Computed values

| Crystal | Space group | Theory | Result | experiment |
|---|---|---|---|---|
| MoPO₄ | Cmcm, No. 63 | r²SCAN+U | compression modulus 117 GPa | - |
| NaTaH₆ | P6̄m2, No. 187 | DFT-PBE | formation energy per atom -0.1 eV per atom | - |
| Na₂InGaTe₄ | I4̄, No. 82 | DFT-r2SCAN | theoretical density 4.26 g/cm^3; energy of cohesion 2.79 eV per atom | - |
| Th2VN3 | Immm | DFT-r2SCAN | formation energy per atom -1.7 eV per atom | - |
| disodium metasilicate | Cmc2₁, No. 36 | DFT-HSE06 | average volume per atom 13 Å3/atom | volume 12.58 Å³/atom (diffraction) |
| CaY4Si3O13 | P63 | DFT-r2SCAN | magnetic moment per atom 0.0 μB per atom | - |
| OsO₂F | C222₁, No. 20 | r²SCAN+rVV10 | maximum on-site magnetic moment 0.74 μB; net magnetization 0.00 T; modulus of the electron spin polarization P(EF) 0.0 %; E(lowest non-FM order) − E(FM) -53.1 meV per magnetic atom | - |
| NaCu₄Te₄ | P6̄m2, No. 187 | DFT-r2SCAN | formation energy per atom -0.2 eV per atom | - |
| KCo₄O₈ | I4/m, No. 87 | r²SCAN, from the Fermi surface | direction-averaged plasma frequency 0.48 eV | - |
| Ta₄PdSi | P4/mcc, No. 124 | DFT-r2SCAN | average volume per atom 17 Å3/atom | - |
| MnFe₂Ir₂Pt | P4/mmm, No. 123 | DFT-PBE | theoretical density 15.17 g/cm^3; decomposition energy ΔEd (compound minus competing phases) 40 meV atom⁻¹; energy of cohesion 5.84 eV per atom; DOS(EF) 0.81 per eV per atom | - |
| Ba₂VO₄ | I4/mmm, No. 139 | DFT-HSE06 | computed smallest direct band-gap energy Eg,dir 2.88 eV; theoretical density 6.15 g/cm^3 | - |